DFT results

Q: What does HSEsol give for In2 N1 P1 [No. 115]?
A: The calculated band gap is 0.00 eV.

Q: What does GGA-PBE give for Al1 As3 Ga2 [No. 119] (+3% uniaxial deformation along [110], cell otherwise fixed)?
A: The calculated band gap is 0.37 eV.

Q: What does GGA-PBEsol give for VSnS4 [Cmmm] (at 2 GPa)?
A: The density of states within about 0.2 eV of the Fermi level is 0.383 states/eV per atom, the spin polarisation near the Fermi level is 63.57 % and the largest spin moment on one atom is 1.062 μB.

Task: estimate the r²SCAN result for Ga1 N6 Sc5 [No. 38] (-0.5% equibiaxial strain in (001)).
Answer: longest distance from Sc to its first shell of neighbours 2.237 Å and strain normal to the (001) plane 0.546 %

Task: estimate the PBE+D3(BJ) result for Cs2Pb2Cl3I3 [P-4m2].
Answer: hole mass (harmonic mean over directions) 0.224 m_e

As measured, HfO2 (P21/c) has a highest zone-centre phonon of 773 cm⁻¹ (Raman scattering).
Task: estimate the GGA-PBE result for t-HfO2 (remark: without LO-TO splitting).
Answer: highest zone-center phonon frequency 651 cm-1

Task: estimate the GGA-PBEsol result for Cd1 S5 Sn4 [No. 119] (remark: without LO-TO splitting).
Answer: highest zone-center phonon frequency 264 cm-1

Q: What does PBEsol+D3 give for Cd1 O4 Sn1 Zn2 [No. 44]?
A: The formation energy is -1.08 eV/atom.

Q: What does MACE-MPA-0 (machine-learned potential) give for Ca2TiSnO6 [Pmm2]?
A: The volume is 13.1 Å³/atom.

When Al2O3 (C2/m) is measured, the volume is 9.37 Å³/atom (diffraction).
Q: What does PET-OMAD-S (machine-learned potential) give for theta-Al2O3 [C2/m]?
A: The volume is 9.4 Å³/atom.

Q: What does GGA-PBE give for Pb7SnS4Se4 [Cmmm] (-1.5% biaxial strain in the (100) plane, other dimensions held)?
A: The energy relative to the unstrained cell is 4.864 meV/atom and the mean in-plane stress, positive in tension is -1.878 GPa.

Q: What does GGA-PBE give for Mg1 Se2 Zn1 [No. 156]?
A: The calculated smallest direct gap is 1.581 eV.

Q: What does PET-OMat-S (machine-learned potential) give for Mn1 Na1 O2 [No. 2] (-3.6% equibiaxial strain in (001))?
A: The energy relative to the unstrained cell is 24.73 meV/atom and the mean in-plane stress, positive in tension is -10.39 GPa.

When Li2O (Fm-3m) is measured, a = 4.61 Å (fluorite) and the density is 2010 kg/m³ (298 K, theoretical density).
Q: What does GGA-PBEsol give for Li2O [Fm-3m]?
A: The lattice constant a is 4.586 Å, the density is 2.058 g/cm³ and the mean distance to the nearest neighbour is 1.986 Å.

Task: estimate the GGA-PBEsol result for Nb1 O4 Sb1 [No. 33] (+0.5% equibiaxial strain in (001)).
Answer: energy relative to the unstrained cell 0.346 meV/atom and mean in-plane stress, positive in tension 0.804 GPa

Experiment gives MnO (Fm-3m) a formation enthalpy of -389.1 kJ/mol (298 K).
Task: estimate the DFT-LDA result for MnO [I-4m2].
Answer: formation energy -1.38 eV/atom

Task: estimate the HSEsol result for InGaSe2 [P-3m1] (+1.2% biaxial strain in the (0001) plane).
Answer: calculated band gap 0.86 eV

Q: What does GGA-PBE give for Bi1 Na1 Te2 [No. 166]?
A: The density is 6.008 g/cm³, the mean distance to the nearest neighbour is 3.201 Å, the lattice constant a is 4.511 Å, the lattice constant c is 22.93 Å and the mean distance from the Na site to its 6 nearest neighbours is 3.290 Å.

Q: What does GGA-PBE give for Cu1 H3 Zn1 [No. 221] (P = 6 GPa)?
A: The lattice constant a is 3.440 Å, the density is 5.381 g/cm³, the mean distance to the nearest neighbour is 1.863 Å, the shortest distance from Zn to its first shell of neighbours is 1.720 Å, the longest distance from Zn to its first shell of neighbours is 1.720 Å and the change in volume is -7.041 %.

Q: What does r²SCAN give for Ba2 O3 Pd1 [No. 71] ((001)-plane biaxial strain: +3%, cell clamped out of plane)?
A: The energy relative to the unstrained cell is 19.75 meV/atom and the mean in-plane stress, positive in tension is 5.862 GPa.

Task: estimate the PET-OMat-S+D3(BJ) (machine-learned potential) result for InGa3S4 [P3m1] (remark: without LO-TO splitting).
Answer: highest zone-center phonon frequency 343 cm-1

Q: What does MACE-MPA-0 (machine-learned potential) give for Co4 Fe3 Mn5 [No. 47]?
A: The shear modulus (Hill average) is 85.12 GPa, the Young's modulus (Hill average) is 203.2 GPa, the Poisson's ratio (Hill average) is 0.194, the longitudinal speed of sound in a polycrystal is 5.118 km/s, the transverse speed of sound in a polycrystal is 3.155 km/s and the elastic Debye temperature is 466.4 K.

Task: estimate the GGA-PBE result for Sr2TiSnO6 [Fm-3m].
Answer: static dielectric constant 55.3

Q: What does r²SCAN give for Ge2 Sc2 Se1 Te4 [No. 8]?
A: The volume is 28.5 Å³/atom.

Q: What does GGA-PBEsol give for CaF2-type CoSi2 (-1.5% equibiaxial strain in (111))?
A: The density of states within about 0.2 eV of the Fermi level is 0.334 states/eV per atom, the mean Fermi velocity is 7.588 10⁵ m/s, the energy relative to the unstrained cell is 6.623 meV/atom and the mean in-plane stress, positive in tension is -5.549 GPa.

Task: estimate the GGA-PBEsol result for Ga1 N2 Y1 [No. 115].
Answer: density 5.367 g/cm³, mean distance to the nearest neighbour 2.064 Å, lattice constant a 3.457 Å, lattice constant c 4.832 Å and mean distance from the Y site to its 4 nearest neighbours 2.212 Å

Task: estimate the GGA-PBEsol result for Na1 Sb1 Sn1 [No. 186].
Answer: elastic constant C44 13.61 GPa, Poisson's ratio (Hill average) 0.278, longitudinal speed of sound in a polycrystal 2.940 km/s, transverse speed of sound in a polycrystal 1.631 km/s and elastic Debye temperature 172.2 K

Experiment gives Fe (Fm-3m) a density of 7.65 g/cm³ (γ, fcc, high-temperature phase) and a = 3.647 Å (γ (fcc), phase stable 912-1394 C).
Q: What does GGA-PBE give for fcc Fe [Fm-3m] (remark: not the ground state)?
A: The density is 8.760 g/cm³, the mean distance to the nearest neighbour is 2.465 Å, the lattice constant a is 3.485 Å and the mean distance from the Fe site to its 12 nearest neighbours is 2.465 Å.

Q: What does PBE+U give for Ba3RhCrO6 [R-3c]?
A: The largest spin moment on one atom is 2.980 μB.

Q: What does PET-OMat-S (machine-learned potential) give for 14H-SiC [No. 156] (uniaxially strained by -0.8% along [1-100])?
A: The energy relative to the unstrained cell is 0.981 meV/atom and the uniaxial stress, positive in tension is -3.715 GPa.

Q: What does GGA-PBE give for a sheet of S2 Se2 Sn1 Ti1 (remark: doubtful)?
A: The work function is 5.77 eV.

Q: What does r2SCAN+rVV10 give for GeSb2S4 [R3m]?
A: The lowest optical phonon at the zone centre (negative if imaginary) is 40.98 cm⁻¹.